Crystal & Symmetry & Theory & Result & lab value \\
\hline
La3AlO6 & Cmc21 & G0W0@r2SCAN & one-shot GW band gap 6.87 eV & - \\
MgMo2O7 & Pa-3, #205 & DFT-r2SCAN & V/N 18 Å³/atom & MgMo2O7 (P21/c): volume 15.68 Å³/atom (diffraction) \\